First-principles data

Experiment gives YTaO4 (P2/c) an optical gap of 5.1 eV (at an unstated temperature, from absorption and luminescence, on a powder). Within HSE06, M'-type YTaO₄ is found to have a theoretical energy gap of 5.70 eV.